With rVV10, we obtain for monoclinic Hf$_{2}$ZrSSe$_{5}$ (Cm, no. 8) (+2% isotropic strain within the (001) plane) a lowest optical phonon frequency at Γ (imaginary shown as negative) of 49.87 cm^-1. With DFT (PBEsol), we obtain for ZrNbGe2Sb2 (P4mm) a single-crystal elastic constant C33 of 247.1 GPa, a single-crystal elastic constant C44 of 91.83 GPa, a polarization-averaged intraband plasma energy of 3.043 eV, an ω$_{p}$ (basal plane) of 3.535 eV, a bare c-axis plasma frequency ω$_{p}$,c of 1.670 eV and a ρ$_{0λ}$ averaged over transport directions of 27.52 10⁻¹⁶ Ω m². With PET-OMAD-S+D3(BJ) (machine-learned potential), we obtain for orthorhombic HgSe (Pnma, no. 62) (-2.25% isotropic strain within the (100) plane) (remark: doubtful: it relaxed to a cell whose proportions differ from the given one's by over 8%) an average volume per atom of 24.5 Å³ per atom. In experiments on unstrained HgSe (F-43m), the volume is 28.07 Å³/atom (diffraction). With HSE12s, we obtain for YCoZnAl2 (I4mm) an average volume per atom of 17.4 Å³ per atom. Calculations on orthorhombic InAl$_{5}$Sb$_{6}$ (C222, no. 21) with HSE06 hybrid DFT yield a calculated band gap of 1.68 eV. Calculations on tetragonal Pt$_{2}$IrSi$_{3}$ (P4/mmm, no. 123) with r2SCAN meta-GGA yield a lowest optical phonon frequency at Γ (imaginary shown as negative) of 25.32 cm^-1. With HSE06 hybrid DFT, we obtain for cubic VMo (Pm-3m, no. 221) (1/1 SL) a formation enthalpy of -0.15 eV/atom. Calculations on orthorhombic HfSiC$_{2}$ (Pmc2$_{1}$, no. 26) with BLYP yield an orientationally averaged effective hole mass (harmonic average) of 0.540 m₀. With r2SCAN meta-GGA, we obtain for orthorhombic GaAsO$_{4}$ (Cmmm, no. 65) a static relative permittivity of 14.9. Calculations on Be3ZnS3Te (R3m) with HISS yield a calculated band gap of 2.83 eV. Calculations on tetragonal MgPt$_{2}$In (I4/mmm, no. 139) with vdW-DF3-opt1 yield a density of electronic states g(E) within roughly 0.2 eV on either side of the Fermi level of 0.251 states/eV per atom and a mean Fermi speed of 9.896 10⁵ m/s. With RPA@r2SCAN, we obtain for tetragonal Ta$_{3}$In (P4/mmm, no. 123) a formation enthalpy of 0.01 eV/atom. Calculations on rhombohedral SbInSe$_{3}$ (R3c, no. 161) with vdW-DF yield a calculated smallest direct gap of 0.901 eV. When SbInSe3 (Pnma) is measured, the band gap is 0.92 eV (optical measurement). With r2SCAN meta-GGA, we obtain for AlGaP2 (Pmn21) a D$_{calc}$ of 3.070 g/cm³, an average distance from each atom to its closest neighbor of 2.349 Å, a unit cell dimension a of 3.878 Å, a lattice parameter b of 6.655 Å, a unit cell dimension c of 6.649 Å and an avg. distance from Al to its 4 NNs of 2.368 Å. With DFT (PBEsol), we obtain for Sc4AlN5 (I4/m) a single-crystal elastic constant C33 of 408.2 GPa, a single-crystal elastic constant C44 of 176.0 GPa, a Voigt-Reuss-Hill Poisson ratio ν$_{VRH}$ of 0.202, a polycrystalline P-wave velocity of 10.02 km s⁻¹, an aggregate shear-wave velocity V$_{S}$ of 6.119 km s⁻¹ and an elastic-constant Debye temperature T$_{D}$ of 914.4 K. With PET-OMat-S (machine-learned potential), we obtain for rhombohedral HfNb$_{2}$Si$_{2}$C$_{5}$ (R3m, no. 160) (remark: without LO-TO splitting) a top zone-centre optical mode of 806 cm^-1.